Simulation summary

Task: estimate the PBE result for the PbSnSSe(11$\bar{2}$0) surface (R3m) (8.4 Å thick).
Answer: ionization potential (IP) 4.45 eV

Q: What does PBE give for neutral Se on the Te site in a sheet of Sb$_{2}$Se$_{2}$Te (supercell of 35 atoms) (remark: doubtful)?
A: The ionization potential (IP) is 4.94 eV.

Task: estimate the PBE result for the orthorhombic AgAlO$_{2}$(010) surface (10.3 Å thick).
Answer: ionization potential (IP) 5.81 eV

Task: estimate the WC result for the BiSbSe$_{3}$(100) surface (Pnma) (11.6 Å thick).
Answer: ionization potential (IP) 5.26 eV

Task: estimate the r2SCAN+D3(BJ) result for the ordered Ga$_{0.5}$Al$_{0.5}$N(11$\bar{2}$0) surface (P3m1) (9.5 Å thick).
Answer: ionization potential (IP) 6.06 eV

In experiments on the (110) surface of AlSb (F-43m), the ionisation energy is 5.15 eV (single crystal, (110) face, photoelectric threshold).
Task: estimate the PBEsol result for the AlSb(110) surface (10.9 Å thick).
Answer: ionization potential (IP) 4.86 eV

Task: estimate the HSE06@PBE result for the ordered LiTa$_{0.5}$Nb$_{0.5}$O$_{3}$(010) surface (Amm2) (9.8 Å thick).
Answer: ionization potential (IP) 8.77 eV

When GeSe (orthorhombic (GeS-type, Pnma)) is measured, the ionisation energy is 5.47 eV (photoemission).
Task: estimate the r2SCAN result for a two-dimensional crystal of orthorhombic GeSe (3-layer-thick film).
Answer: ionization potential (IP) 4.72 eV

Q: What does HSE06@PBE give for the 3C-SiC(110) surface (F$\bar{4}$3m) (H-passivated thin film, t = 15.4 Å)?
A: The ionization potential (IP) is 5.64 eV.

Q: What does PBE+D3(BJ) give for a sheet of InGa2Se2S (Cm) (2 layers) (remark: doubtful)?
A: The ionization potential (IP) is 5.59 eV.

Task: estimate the PBEsol result for the B1 LiCl(110) surface (3.6 Å thick).
Answer: ionization potential (IP) 7.00 eV

Q: What does LDA give for a sheet of Sn3S2Se4 (Cm) (2 layers) (remark: doubtful)?
A: The ionization potential (IP) is 5.96 eV.